Calculated properties

Compound	Space group	Case	Method	Calculated E_g [eV]	expt.
MoSeS (molybdenum sulfide selenide)	C2/m, monoclinic	ultrathin sheet, 1 layer	HSE06@PBE	2.14	MoSeS (P3m1): optical gap 1.68 eV (film, 1 layer, photoluminescence)